[LDA] MgZn2O3 in I-4m2, -1% biaxial strain in the (001) plane: calculated bandgap energy = 1.6 eV [experiment: MgZn2O3 (alloy, P63mc): band gap = 3.99 eV (film, optical transmission)]
[HSE] orthorhombic BaSrGa2Si2 in Pmm2, #25: calculated bandgap energy = 0.0 eV
[HSE] Al3P2As in Imm2: calculated bandgap energy = 2.2 eV
[r²SCAN+D3(BJ)] CdI2-type SiS2 in P-3m1: calculated bandgap energy = 1.7 eV